Computed values

Measurements on unstrained AgF (Fm-3m) find a volume of 14.89 Å³/atom (diffraction). MS-B86bl gives AgF [P6_3/mmc] (+1.2% biaxial strain in the (0001) plane) a volume of 15.2 Å^3/atom.

r2SCAN gives TiRhAl [P6_3/mmc] a lowest zone-center optical phonon frequency (negative if imaginary) of -43.26 cm⁻¹.

r2SCAN predicts that Mn3FeNi2 [P4/mmm] (+3% biaxial strain in the (110) plane) has a lattice strain Δd/d0 of the (110) planes of 0.632 %.

r2SCAN gives TaNbCo3Cu [R3m] (-1.5% biaxial strain in the (0001) plane) a lowest zone-center optical phonon frequency (negative if imaginary) of -83.49 cm⁻¹.

In the lab, CdS (F-43m) shows a volume of 24.81 Å³/atom (diffraction). Stillinger-Weber (force field) gives zinc-blende CdS [F-43m] a volume of 24.8 Å^3/atom.

PET-MAD-S 1.6 (machine-learned potential) predicts that Al4N3Sb [Pmm2] (on the lattice of Al4N3As) has a lowest zone-center optical phonon frequency (negative if imaginary) of 117.3 cm⁻¹.

HSE06+BSE gives 1:2 ordered perovskite Ba3CaTa2O9 (+3% shear strain between [1-100] and [11-20]) an electron–hole binding energy of the lowest direct excitonic state of 0.633 eV and a real part of the complex refractive index at 589 nm with excitonic effects of 2.185.

PBEsol gives VMoSi2 [Pmm2] (on the lattice of TiMoSi2) an electron-phonon coupling parameter of 0.493 and an electronic MFP λe (T = 300 K) of 4.247 nm.

PBEsol predicts that Cu2CdPbS2Se2 [C2] (+3.6% shear strain between [010] and [100]) has a lowest zone-center optical phonon frequency (negative if imaginary) of 52.31 cm⁻¹.

HSE06 gives CaLi [Pm-3m] (remark: without LO-TO splitting) an ω_max(Γ) of 255 cm⁻¹.

optB86b-vdW gives Hf2ZrS3Se3 [P3m1] (at 2 GPa) a volume of 22.3 Å^3/atom.

LDA gives Ba2MgCdZn2Se6 [C2/m] (+0.8% biaxial strain in the (010) plane) a theoretical E_gap of 1.77 eV.

PBEsol+D3 gives K5RbAu4BrCl [Imm2] a volume of 27.0 Å^3/atom.

PBEsol gives TiGeO4 [Pmc2_1] a Debye temperature from elastic constants of 358.4 K.

EAM (force field) gives Cu5Al [Cmmm] (on the lattice of Ni5Al) a lowest zone-center optical phonon frequency (negative if imaginary) of 160.5 cm⁻¹.

r2SCAN predicts that Zr2InN [P6_3/mmc] (+2% biaxial strain in the (11-20) plane) (remark: without LO-TO splitting) has an ω_max(Γ) of 510 cm⁻¹.

SevenNet-l3i5 (machine-learned potential) predicts that Fe2RuGa3 [P4/mmm] (remark: without LO-TO splitting) has an ω_max(Γ) of 257 cm⁻¹.

LDA gives Cu2As [Immm] a density of states N(E) averaged over approximately EF ± 0.2 eV of 0.272 states/eV per atom and an avg. Fermi velocity vF of 8.229 10⁵ m/s.

HSE06 gives AuLiCuPSe4 [I-4] (+1.5% uniaxial strain along [001], other dimensions held) a theoretical E_gap of 1.38 eV.

SevenNet-0 (machine-learned potential) gives Ga3AlP2Sb2 [Cmm2] a Voigt–Reuss–Hill shear modulus of 20.63 GPa, an isotropic Young's modulus in the Voigt–Reuss–Hill (VRH) scheme of 55.15 GPa, a Poisson's ratio from the Hill-averaged bulk and shear moduli of 0.337, a Vickers hardness HV from an empirical formula of 3.115 GPa, an aggregate compressional wave velocity VP of 4.303 km/s and a shear sound speed (polycrystalline) of 2.135 km/s.

Experiment gives unstrained ZrS3 (monoclinic, P21/m) an optical gap of 2.17 eV (single crystal, optical transmission). rVV10 predicts that ZrS3 [P2_1/m] (+3% uniaxial strain along [010]) has a theoretical E_gap of 1.26 eV.

BEEF-vdW gives Ca2Ni [I4/mcm] (on the lattice of Ca2Rh) a density of states N(E) averaged over approximately EF ± 0.2 eV of 0.689 states/eV per atom.

BEEF-vdW gives HfSn2PtS8 [C2/m] a lowest zone-center optical phonon frequency (negative if imaginary) of -44.28 cm⁻¹.

PET-OMat-S (machine-learned potential) predicts that Li2Sr2PSb [P-6m2] has a Voigt–Reuss–Hill shear modulus of 29.17 GPa, an isotropic Young's modulus in the Voigt–Reuss–Hill (VRH) scheme of 69.40 GPa, a single-crystal elastic constant C11 of 83.72 GPa, a single-crystal elastic constant C12 of 19.62 GPa, a single-crystal elastic constant C13 of 19.89 GPa and a single-crystal elastic constant C33 of 55.28 GPa.

PET-MAD-S 1.6 (machine-learned potential) gives VMoSi [Ima2] a formation energy from the elements of -0.44 eV/atom.

Experiment gives unstrained PbO (P4/nmm) a volume of 19.83 Å³/atom (295 K, diffraction). r2SCAN gives PbO [Imm2] (+0.8% biaxial strain in the (001) plane) a volume of 20.1 Å^3/atom.

HSE06+D3 gives CO2 [Pnma] a theoretical smallest direct gap of 8.434 eV.

PET-OMat-S (machine-learned potential) gives ZnAlSbTe [R3m] a volume of 29.9 Å^3/atom.

MACE-MPA-0 (machine-learned potential) predicts that Mg3RhGa2 [Immm] (-2% uniaxial strain along [100]) (remark: doubtful: it relaxed to a cell whose proportions differ from the given one's by over 8%) has a lowest zone-center optical phonon frequency (negative if imaginary) of 68.03 cm⁻¹.

PBEsol gives Zn2AlBiO6 [R3] (-3% biaxial strain in the (11-20) plane) a strain energy per atom of 16.79 meV per atom and an average in-plane stress (tensile positive) of -8.652 GPa.

PBEsol gives Ti2RhPtGa2 [P-6m2] (+1.6% biaxial strain in the (0001) plane) (remark: without LO-TO splitting) an ω_max(Γ) of 302 cm⁻¹.

HLE16 predicts that Ca3Mg3N4 [C2] (remark: doubtful) has a hole eff. mass (directional harmonic avg.) of 1.288 m_0.